Computed values

At the HSE06 level, (NH4)2Cu2P6O18·8H2O (P-1, No. 2) shows a computed band gap Eg of 4.50 eV.

According to r2SCAN, AlNbO4 (Pnc2) has a computed band gap Eg of 3.55 eV.

At the HSE06 level, C2H6PONSCl2 (P-1) shows a computed band gap Eg of 5.15 eV.

At the HSE06 level, Rb3MgCl5 (I4/mcm) shows a computed band gap Eg of 5.86 eV.

At the r2SCAN level, V6Fe7 (R-3m, No. 166) shows a computed band gap Eg of 0.00 eV.

According to r2SCAN, Fe5Co3 (P4/mmm, No. 123) has a computed band gap Eg of 0.00 eV.

At the HSE06 level, GeAsP (P1, No. 1) shows a computed band gap Eg of 0.68 eV.

At the HSE06 level, Tl3Cr2VSe6 (C2/m, No. 12) shows a computed band gap Eg of 0.00 eV.

At the HSE06 level, Na3La2CeTe6 (C2/m, No. 12) shows a computed band gap Eg of 2.05 eV.

At the HSE06 level, Cs3Cu2I5 (Pnma, No. 62) shows a computed band gap Eg of 3.86 eV. When it is measured, the optical gap is 4.1 eV (300 K, lowest peak of the photoluminescence excitation spectrum).

At the r2SCAN level, Ni9Ge2Sb (P4/mmm, No. 123) shows a computed band gap Eg of 0.00 eV.

According to HSE06, (NH4)2VF5 (Pnma) has a computed band gap Eg of 3.79 eV.

According to r2SCAN, Zr2P3S (P4mm) has a computed band gap Eg of 0.00 eV.

At the HSE06 level, CoPt5As (P4/mmm) shows a computed band gap Eg of 0.00 eV.

At the r2SCAN level, TiNi3Ga2 (P-3m1) shows a computed band gap Eg of 0.00 eV.

At the HSE06 level, MgNiMn3O8 (R-3m) shows a computed band gap Eg of 3.23 eV.

According to r2SCAN, Ti5Ge3N (P63/mcm, No. 193) has a computed band gap Eg of 0.00 eV.

At the r2SCAN level, Zr3Pd4Sb4 (Pm, No. 6) shows a computed band gap Eg of 0.00 eV.

At the r2SCAN level, Mg3NiPt12 (P4/mmm, No. 123) shows a computed band gap Eg of 0.00 eV.

According to r2SCAN, Sr8Y (I4/mmm, No. 139) has a computed band gap Eg of 0.00 eV.

At the HSE06 level, ThHfFe2H6 (R-3m, No. 166) shows a computed band gap Eg of 1.42 eV.

At the HSE06 level, C14H15NO3 (P21) shows a computed band gap Eg of 5.03 eV.

According to HSE06, Ni5HfO4(BO3)2 (Pnma, No. 62) has a computed band gap Eg of 4.55 eV.

At the r2SCAN+U+rVV10 level, Tl2HgMnCl6 (C2/m, No. 12) shows a computed band gap Eg of 1.64 eV.

At the HSE06 level, TiC5H5Cl3 (P21/m, No. 11) shows a computed band gap Eg of 3.77 eV.

At the HSE06 level, Tl2SrHgBr6 (R3, No. 146) shows a computed band gap Eg of 3.23 eV.

According to r2SCAN, Ag6TeF12 (R-3) has a computed band gap Eg of 0.00 eV.

According to r2SCAN, Ba3Pd4P4 (C2/m) has a computed band gap Eg of 0.00 eV.

At the HSE06 level, ZrTi7N8 (Fm-3m, No. 225) shows a computed band gap Eg of 0.00 eV.

At the HSE06 level, Ni5Pt (P-62m) shows a computed band gap Eg of 0.00 eV.

At the r2SCAN level, CdRu2O6 (P-31m) shows a computed band gap Eg of 0.66 eV.

According to HSE06, Cs2MgCdBi2 (P-4m2, No. 115) has a computed band gap Eg of 0.43 eV.